C6H4Cl4GaNSTe (P-1): calculated and measured properties

Volume: calculated: r²SCAN+rVV10 16.96 Å³/atom | measured: 17.83 Å³/atom (290 K, diffraction)